Computed values

In experiments on IrO2 (rutile, P42/mnm) at ambient pressure, the resistivity is 28 μΩ cm (single crystal, in the basal plane, 300 K, resistivity) and the resistivity is 49 μΩ cm (single crystal, along c, 300 K, resistivity). At the DFT (PBEsol) level, IrO2 (P42/mnm) (at 3 GPa) shows a resistivity from phonons at 300 K (in the basal plane) of 6.728 μΩ cm, a resistivity from phonons at 300 K (along c) of 10.98 μΩ cm, an electron-phonon coupling constant λ of 0.155 and an electrons' mean free path at 300 K of 16.72 nm.
At the PET-OMAD-S (machine-learned potential) level, Ti2NbCN2 (I4mm, tetragonal) shows a volume of 9.9 Å³/atom.